First-principles data

PBEsol predicts that the (100) surface of MnP-type NiSi (Pnma) (7.7 Å film) has a γ$_{surf}$ of 2.4 J/m^2. r2SCAN gives a Hf$_{2}$TiCN$_{2}$(11$\bar{2}$0) slab (P3m1, #156) (9.5 Å thick) a theoretical band gap of 0.0 eV. r2SCAN predicts that a Te atom occupying an As lattice site (TeAs) in NaCl-type YAs (1 of 16 replaced) has a lattice parameter a of 5.847 Å, a ⟨d⟩ from the doped site to its 6 NNs of 3.039 Å and a ΔV$_{atom}$/V$_{atom}$ of 1.133 %. PBE predicts that a δ-Al$_{3}$Ni$_{2}$(10$\bar{1}$0) slab (3.5 Å thick) has a N(E) within ~0.2 eV of E$_{F}$ of 0.704 states/eV per atom. PET-MAD-S 1.6 (machine-learned potential) gives Ga substituting for Cd (next to 1 F and 3 O) in LiCd5O3F5 (R3m) (1 in 10) a substitutional energy of -1.8 eV. PBE+D3(BJ) gives a trigonal Te(10$\bar{1}$1) slab (P3$_{1}$21, #152) (17.9 Å thick) a workfunction of 5.2 eV. Experiment gives Te (A8, P3121) a work function of 4.76 eV (photoelectric). PBE+D3(BJ) predicts that the (11-20) surface of AgInSTe (R3m) (4.0 Å film) (remark: doubtful: it includes the strain energy of another functional's geometry) has a γ$_{surf}$ of 0.4 J/m^2. PBEsol gives a thin film exposing the (111) face of Ru (t ≈ 13 Å, outermost Ru atoms replaced with Rh) a workfunction of 4.9 eV. PBE predicts that a Cl atom occupying a Se lattice site (ClSe) in HfSSe (P$\bar{6}$m2, #187) (1 of 8 replaced) (remark: doubtful) has a N(E) within ~0.4 eV of E$_{F}$ of 0.267 states/eV per atom. PBE gives a neutral As vacancy (VAs) in BaTi$_{2}$As$_{2}$O (P4/mmm, #123) (24-atom supercell) a mean outward relaxation of the nearest neighbours around the defect of 0.101 Å and a largest displacement of a host atom of 0.137 Å. SCAN gives PdNiSi (P$\bar{6}$2m, #189) a N(E) within ~0.4 eV of E$_{F}$ of 0.258 states/eV per atom. PBE predicts that a Pb atom occupying a Sb lattice site (PbSb) in Hf$_{3}$Sb (P6$_{3}$/mmc, #194) (1 of 6 replaced) has a N(E) within ~0.4 eV of E$_{F}$ of 0.986 states/eV per atom. PBEsol gives ScTaC$_{2}$ (R$\bar{3}$m, #166) a lattice parameter a of 3.170 Å and a c-axis length of 15.76 Å. PBE+D3(BJ) gives a sheet of ReMoS2Se2 (C2/m) (2 layers) a workfunction of 4.5 eV. vdW-DF-cx predicts that a freestanding sheet of NbWSe$_{4}$ (Cm, #8) (1-layer-thick film) (remark: doubtful: it includes the strain energy of another functional's geometry) has a ΔH$_{f}$ of -0.6 eV per atom. PBEsol predicts that a freestanding sheet of Hf$_{2}$ZrTiS$_{8}$ has a lattice parameter a of 3.556 Å, a unit cell dimension b of 12.29 Å and a distance between the outermost atomic planes of 2.966 Å. PET-OMat-S (machine-learned potential) predicts that a rock salt ScN(110) slab (11.1 Å thick) has a γ$_{surf}$ of 2.7 J/m^2. HSE06@PBE predicts that an In$_{2}$PAs(110) slab (I$\bar{4}$2d, #122) (4.2 Å thick) has an electron affinity (EA) of 3.3 eV. PET-OMAD-S (machine-learned potential) gives Sr$_{3}$Ca$_{3}$Au$_{2}$Hg$_{2}$ (Amm2, #38) a ΔH$_{f}$ of -0.6 eV per atom. r2SCAN predicts that a freestanding sheet of SnO has an E$_{vac}$ − E$_{VBM}$ of 5.8 eV. PBE+D3(BJ) predicts that the neutral Te self-interstitial (Te$_\text{i}$) in sylvanite AuAgTe$_{4}$ (24-atom supercell, elemental reference states) (remark: doubtful: it includes the strain energy of another functional's geometry) has a formation energy E$_{f}$ of 1.0 eV. PBEsol predicts that B2 YIn has a V/N of 25 Å^3/atom. In the lab, it shows a volume of 27.65 Å³/atom (diffraction). PBEsol gives CdMg2Zn2Te5 (Pm) an electron effective mass m* of 0.11 m_e. r2SCAN gives a Cu atom occupying a Zn lattice site (CuZn) (site 3 of 3) in MgZnO$_{2}$ (Cm, #8) (11.1% Cu-doped) a total magnetization of the cell of 1 Bohr magnetons and a maximum local spin moment of 0.676 Bohr magnetons. PBEsol gives the (010) surface of Al2GeSiO7 (Cm) (11.8 Å film) a theoretical band gap of 2.9 eV. PBEsol gives Zn$_{6}$SeTe$_{5}$ (C2, #5) a ΔH$_{f}$ of -0.4 eV per atom. LDA predicts that N substituting for S in Sn2SSe3 (P3m1) (1 in 4) (remark: doubtful: it includes the strain energy of another functional's geometry) has a substitutional energy of 2.7 eV. HSE06 gives a freestanding sheet of Mo$_{2}$S$_{3}$Te an E$_{vac}$ − E$_{VBM}$ of 5.9 eV. rev-vdW-DF2 gives Si substituting for P in BP (P63/mmc) (1 in 18) a lattice parameter a of 3.221 Å, a c-axis length of 7.042 Å, a ⟨d⟩ from the doped site to its 3 NNs of 1.922 Å and a ΔV$_{atom}$/V$_{atom}$ of -0.021 %. RPBE+D3 gives a Cd atom occupying an Ag lattice site (CdAg) in LaAg$_{2}$ (Imma, #74) (1 of 16 replaced) a N(E) within ~0.4 eV of E$_{F}$ of 0.791 states/eV per atom. PW91 predicts that HgMg$_{4}$ZnS$_{4}$Se$_{2}$ (Cm, #8) (remark: doubtful: it includes the strain energy of another functional's geometry) has a ΔH$_{f}$ of -1.1 eV per atom. PBE gives the (100) surface of ZrGeSb (P4/nmm) (3.8 Å film) (remark: doubtful) a N(E) within ~0.2 eV of E$_{F}$ of 0.738 states/eV per atom.